Ba4Bi2O [I4mm]
functional: r2SCAN+rVV10
density: 6.29 g/cm³
energy above competing phases: -64 meV/atom
cohesive energy: 4.14 eV/atom

AgSnSeI [P3m1]
functional: HSE06 with spin-orbit coupling
share of the conduction edge's spins on one axis in HSE06: 50 %
spin splitting at the conduction edge in HSE06: 2 meV
band gap with spin-orbit coupling in HSE06: 1.84 eV
spin splitting at the valence edge in HSE06: 45 meV
Rashba coefficient of the conduction edge in HSE06: 0.19 eV Å
overall share of the conduction edge's spins on one axis in HSE06: 50 %

PON [Cc, #9]
functional: DFT-HSE06
theoretical band gap: 6.71 eV

KSb(PO4)2 [R-3], gap: G0W0
functional: the Bethe-Salpeter equation (on r2SCAN's bands, from G0W0's gap)
theoretical photon energy of the first bright exciton (counted from G0W0's gap): 5.75 eV

LiGaGe$_{2}$O$_{6}$ [R3, #146]
functional: DFT-HSE06
formation energy: -1.84 eV per atom

Lu4ReTe2 [I4/mcm], wavelength: 633, thickness: 10
functional: r2SCAN+rVV10
least plasma energy over polarisations: 0.88 eV
ratio of the second-greatest to the greatest of the three principal plasma energies: 0.22
reflectance at 633 nm: 42 %
plasmonic quality −ε1/ε2 at 633 nm: 0.00
lightness L*: 69
redness a*: 5

SrSi$_{6}$N$_{8}$ [Imm2, #44]
functional: DFT-r2SCAN
density-of-states mass of the electrons: 2.10 mₑ
electron mass in the lightest direction: 0.98 mₑ
electron mass in the heaviest direction: 3.69 mₑ
electrons' distance to the next band at their edge: 1.25 eV
density-of-states mass of the holes: 3.67 mₑ
hole mass in the lightest direction: 0.82 mₑ

Heusler Cu$_{2}$ZrAl [Fm-3m, #225]
functional: isotropic Eliashberg theory in PBEsol
superconducting temperature by isotropic Eliashberg theory: 0.1 K

Mg2PdPt [P4/mmm]
functional: DFT-r2SCAN
theoretical band gap: 0.00 eV

LiLaBiSb [P4/nmm, #129]
functional: DFT-r2SCAN
resistivity at 300 K of a square wire 8 nm wide in r2SCAN: 70.1 μΩ cm

CaZrF$_{6}$ [Cmme, #67]
functional: DFT-HSE06
theoretical band gap: 8.63 eV

Zn$_{8}$Ga [P-31m, #162]
functional: DFT-r2SCAN
formation energy: 0.04 eV per atom

BaCaSi [P4/nmm, #129]
functional: DFT-HSE06
theoretical band gap: 0.46 eV

Ca$_{4}$Ga$_{3}$Si$_{5}$ [Pmm2, #25], wavelength: 555, thickness: 10
functional: PBEsol, for the best-conducting or the mean polarisation
remark: above a zero of ε1 at 1.68 eV that is too damped to count
energy of the lowest plasmon for the best-conducting or the mean polarisation: 13.77 eV

TaI$_{2}$F$_{7}$ [C2/c, #15]
functional: rev-vdW-DF2
density: 4.49 g/cm³
energy above competing phases: 143 meV/atom

Zr$_{2}$CBi$_{2}$ [P-3m1, #164]
functional: r2SCAN+rVV10
magnetic moment: 0.00 μB per atom

Sm$_{2}$AlGe$_{2}$ [Immm, #71]
functional: DFT-r2SCAN
density: 7.01 g/cm³
energy above competing phases: 30 meV/atom
states at Fermi level: 0.64 per eV per atom

InI$_{2}$F [I4/m, #87]
functional: r2SCAN+rVV10
field gradient Vzz at I: 74.26 10²¹ V/m²
asymmetry η of the gradient at I: 0.02
frequency of ¹²⁷I's highest NQR line: 370.6 MHz

MgHSCl [Pmn21]
functional: DFT-r2SCAN
density: 2.21 g/cm³

BaIr$_{2}$B$_{2}$ [I4/mmm, #139]
functional: r2SCAN+rVV10
magnetic moment: 0.00 μB per atom

Pt$_{2}$CdZn [Pmmm, #47]
functional: DFT-r2SCAN
volume: 15.7 Å³ per atom
measured: Pt2CdZn (P4/mmm): volume = 15.22 Å³/atom (diffraction)

KLi$_{3}$Br$_{4}$ [I-42m, #121]
functional: DFT-r2SCAN
volume: 27.0 Å³ per atom

LaPdGa$_{2}$ [Cmcm, #63]
functional: DFT-r2SCAN
magnetic moment: 0.00 μB per atom

NaAgTe [Pnma, #62]
functional: DFT-r2SCAN
density: 5.67 g/cm³
cohesive energy: 2.73 eV/atom